Simulation summary

Mo₃Mn₃C (space group No. 227) by DFT-r2SCAN -> largest atom-resolved magnetic moment 3.09 μ_B, magnetisation μ0M 0.37 T, abs((N_↑ − N_↓)/(N_↑ + N_↓)) at EF 14 %
PdAg₂Au (space group No. 123) by DFT-r2SCAN -> mass density 12.94 g/cm3, energy relative to competing phases -9 meV/atom, cohesive energy (E_coh) 3.43 eV/atom, density of states at the Fermi level 0.28 per eV per atom
KCaIBr₂ (space group No. 63) by r²SCAN+rVV10 -> net magnetic moment μ 0.00 μB/atom
PbHgBr₄ (space group No. 12) by DFT-HSE06 -> computed min. direct gap 3.00 eV
chalcopyrite CuGaS₂ (space group No. 122) by DFT-r2SCAN (remark: without LO-TO splitting) -> top zone-centre optical mode 361 1/cm; vs expt.: highest zone-centre phonon = 372 cm⁻¹ (chalcopyrite, Raman spectroscopy)
La₆Pd₁₃Cd₄ (space group No. 229) by DFT-r2SCAN -> mass density 9.14 g/cm3, energy relative to competing phases -22 meV/atom, cohesive energy (E_coh) 4.32 eV/atom, density of states at the Fermi level 0.32 per eV per atom
Ra₂HgWO₆ (space group No. 225) by DFT-HSE06 -> computed min. direct gap 4.24 eV, mass density 10.00 g/cm3, energy relative to competing phases 73 meV/atom
3R-MoTe₂ by DFT-HSE06 -> computed band gap 1.16 eV; vs expt.: MoTe2 (phase not stated): band gap = 1.0 eV (approximate)
CsKO (space group No. 129) by DFT-r2SCAN -> mass density 4.27 g/cm3, energy relative to competing phases 32 meV/atom, cohesive energy (E_coh) 2.57 eV/atom
gamma-SnF2 (space group P41212) by a switching path -> intrinsic coercive field 0.0 MV/cm
LuSeF (space group No. 62) by DFT-r2SCAN -> mean atomic volume 17.9 Å³ per atom
Bi₃SbTe₂Se₄ (space group No. 160) by DFT-HSE06 -> computed min. direct gap 1.03 eV
Sr₂CdSi₂O₇ (space group No. 113) by DFT-r2SCAN -> mass density 4.26 g/cm3, energy relative to competing phases 11 meV/atom, cohesive energy (E_coh) 5.75 eV/atom
MoGa2Al3 (space group P6322) by DFT-r2SCAN -> formation enthalpy -0.15 eV/atom
Li2MgGa3 (space group I41/amd) by DFT-r2SCAN -> width of the hyperbolic energy window 0.00 eV, C* 2, CIE 1976 lightness (L*) 87, CIE a* -1, b* -1, plasma energy (minimum over polarisation directions) 3.68 eV
Li₄CaN₂ (space group No. 141) by DFT-r2SCAN -> conduction-band density of states effective mass 0.33 mₑ, minimum directional electron effective mass 0.30 mₑ, electron effective mass in the heaviest direction 0.36 mₑ, energy separation to the next conduction band at the CBM 1.55 eV, m*_DOS,h 6.52 mₑ, minimum eigenvalue of the hole effective-mass tensor 2.26 mₑ
cubic CsClO4 (space group F-43m) by DFT-r2SCAN -> high-frequency relative permittivity 2.11, lowest optical phonon frequency 59 1/cm, highest Γ-point phonon frequency including LO–TO splitting 1152 1/cm, width of the negative-permittivity region between 770 and 1250 cm⁻¹ 51 1/cm
KY(CO₃)₂ (space group No. 149) by DFT-r2SCAN (remark: without LO-TO splitting) -> top zone-centre optical mode 1437 1/cm
CaCdSn (space group P-62m) by DFT-r2SCAN -> net magnetic moment μ 0.00 μB/atom
ScAlF₆ (space group No. 149), temperature: 300 by DFT-r2SCAN -> κL along the highest-κ direction at room temperature (r2SCAN, BTE) 15.67 W m⁻¹ K⁻¹, lowest principal lattice thermal conductivity at room temperature from the phonon Boltzmann equation with r2SCAN force constants 8.30 W m⁻¹ K⁻¹, max/min LTC anisotropy at room temperature (DFT-r2SCAN + BTE) 1.89, κL (avg., isotopically pure, 300 K, r2SCAN-BTE) 10.75 W m⁻¹ K⁻¹, mean relative spectral width of the phonon modes at room temperature from Boltzmann transport theory at the r²SCAN level 1.5 %, phonon mean free path at 50% cumulative lattice thermal conductivity at room temperature (BTE, r2SCAN) 32.8 nm
CsCl-type YRh by phonons alone in PBEsol, at 300 K -> electron MFP at room temperature 23.5 nm
ZrBrCl (space group P-3m1) by r²SCAN+rVV10 -> formation enthalpy -1.77 eV/atom
Ba₁₀Te₈I₉Cl₃ (space group No. 75) by r²SCAN+rVV10 with independent particles and HSE06's gap, at long wavelengths -> Δn(ω→0) in the IPA 0.510, static refractive index in the independent-particle approximation 2.55
LiGe2N3 (space group Cmc21), gap: HSE06, wavelength: 589, thickness: 500 by r²SCAN with independent particles and HSE06's gap, at long wavelengths -> static refractive index in the independent-particle approximation 2.16, Δn(ω→0) in the IPA 0.056
Y₃MgN (space group No. 221) by DFT-r2SCAN -> intrinsic resistivity at 300 K 142.6 uOhm cm
LiNi₂FeO₄ (space group No. 139) by r²SCAN+U -> r2SCAN+U full-QHA orientation-averaged linear expansion coefficient αL(300 K) 11.7 ppm/K, fraction of the positive contribution to thermal expansion canceled by modes with negative Grüneisen parameters at room temperature (r2SCAN+U) 0.0 %
CdAs₂O₆ (space group No. 162) by a calculation of effective masses (r²SCAN on HSE06's structure, without spin-orbit coupling) -> minimum eigenvalue of the hole effective-mass tensor 2.16 mₑ, largest principal effective mass of holes 2.24 mₑ, energy separation between the highest and second-highest valence bands at the VBM k-point 0.28 eV, minimum interband spacing to the next-higher band over near-edge electron states 3.04 eV, minimum splitting between the top two valence bands near the VBM 0.00 eV
Li₂TbIn (space group No. 225), temperature: 300 by scattering in proportion to the density of states in PBEsol with spin-orbit coupling -> S (undoped, T = 300 K, τ⁻¹ ∝ DOS) -15 μV K⁻¹
RbSnF3 (space group R3m) by DFT-HSE06 -> computed min. direct gap 4.55 eV
CsIO₃ (space group No. 31) by DFT-r2SCAN -> electronic dielectric permittivity εel (r2SCAN meta-GGA) 3.36
Na3Cu3P2 (space group Cmcm) by r²SCAN+rVV10 -> formation enthalpy -0.34 eV/atom
Ag₅Hg₄P₈Cl₅ (space group No. 12) by r²SCAN+rVV10 -> mass density 6.11 g/cm3, energy relative to competing phases -19 meV/atom, cohesive energy (E_coh) 2.83 eV/atom